Compound	Space group	System	measured	Functional	Result
VNbTaO6	P42nm	FM	-	DFT (r2SCAN)	max. atomic spin moment ms 2.337 μB
NaCuMnSe2	Cm	-	-	SOGGA11	max. atomic spin moment ms 4.050 μB
KTiSe2	C2/c	cell parameters taken from RbTiSe2	-	hybrid DFT (HSE06)	max. atomic spin moment ms 0.901 μB
UV2O6	C2/m	-	-	PBEsol+SOC	max. atomic spin moment ms 1.344 μB; largest orbital moment magnitude on any atom 1.529 μB
T-phase BiFeO3	-	uniaxially strained by +3% along [100]	unstrained BiFeO3 (rhombohedrally distorted perovskite, R3c): ordered moment 4.11 μB (single crystal, for Fe)	SCAN	max. atomic spin moment ms 3.948 μB
double perovskite Ba2NiMoO6	Fm-3m	-	ordered moment 2.04 μB (for Ni, neutron powder diffraction)	DFT (r2SCAN)	max. atomic spin moment ms 1.686 μB; median optical excitation energy 5.819 eV
ScCo2NbO6	R3	-	-	DFT (r2SCAN)	max. atomic spin moment ms 2.670 μB
MgVO3	Cmcm	+2.4% biaxial strain in the (100) plane, other dimensions held	-	mBJ	max. atomic spin moment ms 0.924 μB
CsLiFeS2	Cmme	uud spin arrangement	-	DFT (PBEsol)	max. atomic spin moment ms 2.969 μB; electronic DOS in a window of about ±0.4 eV centered on the Fermi energy 0.538 states/eV per atom; near-EF spin polarization -14.15 %
KFeSe2	C2/c	-1.5% isotropic strain within the (001) plane	unstrained KFeSe2 (C2/c): ordered moment 3 μB (powder, for Fe, neutron diffraction)	DFT (PBEsol)	max. atomic spin moment ms 2.675 μB; E_strain 1.650 meV atom⁻¹; mean biaxial stress (tension positive) -0.639 GPa
RaMoF6	R-3m	-2% isotropic strain within the (11-20) plane	-	DFT (PBEsol)	max. atomic spin moment ms 1.668 μB; E_strain 4.853 meV atom⁻¹; mean biaxial stress (tension positive) -2.336 GPa
C6H14Cl4CoN2	P21/c	-	-	rVV10	max. atomic spin moment ms 2.418 μB